DFT results

formula	space group	method	volume [Å³/atom]	lab value
NpAu2Ge2	C2/m	r²SCAN	20.5	-
TiTcO4	I41md	r²SCAN	10.8	-
wurtzite CoO	P63mc	r2SCAN+U	11.9	CoO (Fm-3m): volume 9.68 Å³/atom (diffraction)
Al$_4$NbZr	F-43m, no. 216	r²SCAN	16.6	-
CoIn$_2$	Fddd, no. 70	GGA-PBE	18.7	volume 18.46 Å³/atom (diffraction)
AgAu$_4$Cs$_2$Rb$_3$	R-3m, no. 166	r2SCAN+rVV10	35.0	-
F$_4$Lu$_2$O$_2$Sr	P-3m1, no. 164	HSE	13.6	-
F$_7$Rb$_2$Ta	Pmmn, no. 59	r²SCAN	18.2	-
F$_4$GaLi	C222$_1$, no. 20	GGA-PBE	22.3	-
CuLi$_3$Na$_2$O$_4$	C2/m, no. 12	r²SCAN	10.9	-
PCl6	P-1	r2SCAN+D4	28.2	-
Be$_2$CrF$_7$	R-3, no. 148	r2SCAN+U	13.0	-
A-site-ordered BaMn$_2$NdO$_6$	-	GGA-PBE	11.9	-
PbHgF6	R-3	r²SCAN	16.0	-
As$_2$Ba$_2$Zn	Ibam, no. 72	r2SCANh	30.7	volume 30.14 Å³/atom (200 K, diffraction)
Sc2MoB6	R-3m	GGA-PBE	9.3	-